Calculated properties

MS0 predicts that AgIn2AsSe2 in I-4m2, #119 has a computed band gap Eg of 0.00 eV. r2SCAN predicts that Zr3GaN in Cmcm, #63 (-2% uniaxial strain along [001]) has a computed band gap Eg of 0.00 eV. HSE06+D3 predicts that C2Cl4N3P in Cmcm, #63 has a computed band gap Eg of 4.95 eV. rev-vdW-DF2 gives bcc Ti a computed band gap Eg of 0.00 eV. Measurements on Ti (Im-3m) find a band gap of 0 eV (β (bcc), metallic, no gap). BLYP+U predicts that C4H12Cl2CoN20 in P4nc (at 16 GPa) has a computed band gap Eg of 0.00 eV. LDA (VWN) gives MgTiCuGa in Pmmm, #47 a computed band gap Eg of 0.00 eV. vdW-DF-cx gives AlGaO3 in C2/c, #15 (+1.6% biaxial strain in the (001) plane) a computed band gap Eg of 2.85 eV. As measured, AlGaO3 (alloy, R-3c) has a band gap of 6.45 eV (film, XPS energy-loss onset). r²SCAN+D3(BJ) predicts that C2ZnN2 in I-42d, #122 (at 4 GPa) has a computed band gap Eg of 5.16 eV. HSE06 predicts that Ga2Al2B3As7 in R3m, #160 (+1.5% biaxial strain in the (0001) plane) has a computed band gap Eg of 0.86 eV. HSE06 gives cotunnite HfO2 in Pnma, #62 (+2% uniaxial strain along [010]) a computed band gap Eg of 5.17 eV. As measured, HfO2 (phase not stated) has a band gap of 6.0 eV (gate dielectric). HISS gives CTe2 in Pbcn (at 2 GPa) a computed band gap Eg of 0.48 eV. HSE06+D3 gives LaH2Br in R-3m, #166 (+0.75% shear strain between [11-20] and [0001]) a computed band gap Eg of 3.19 eV.